Simulation summary

compound & symmetry & expt. & functional & remark & net magnetization [μB/atom] \\
\hline
spinel cadmium thiochromite & Fd-3m & saturation moment per atom 0.8571 μB & HSEsol & - & 0.86 \\
Heusler Co2TiAl & Fm-3m & saturation moment per atom 0.177 μB (L2_1) & HSE06+D3 & in its own antiferromagnetic order & 0.00 \\
K2FeGe3Se8 & P21 & - & HSE06+D3 & D3 may have made this false & 0.00 \\
tetragonal KO2 & I4/mmm & - & r2SCAN+rVV10 & - & 0.33 \\
europium oxysulfate (Eu2O2(SO4)) & C2/c & - & rev-vdW-DF2 & - & 1.33 \\
Sm2Mn3Sb4S12 & C2/m & - & RPBE & in its own antiferromagnetic order; 4f moments left out & 0.00 \\
delta-vanadium(III) nitride & - & - & HSE06+D3 & in its own antiferromagnetic order & 0.00 \\
spinel ZnCr2Se4 & - & saturation moment per atom 0.8571 μB (spinel, 2 K, magnetisation) & PBE0 & - & 0.86 \\
CoP & Pnma & - & PBE0 & - & 0.15 \\
manganese tetraboride (MnB4) & P21/c & - & revPBE+D3 & - & 0.00 \\
lithiophilite (lithium manganese(II) phosphate) & - & - & GGA-PBEsol & in its own antiferromagnetic order & 0.00 \\
hexagonal Mn5Si3 & P63/mcm & - & revPBE & - & 1.50 \\